Computed values

* xenotime HoO4P: optB86b-vdW V/N 11.9 Å³ per atom; vs experiment: volume 11.86 Å³/atom (diffraction)
* Fe2Ge3 in P-4c2: DFT (PBE) V/N 13.8 Å³ per atom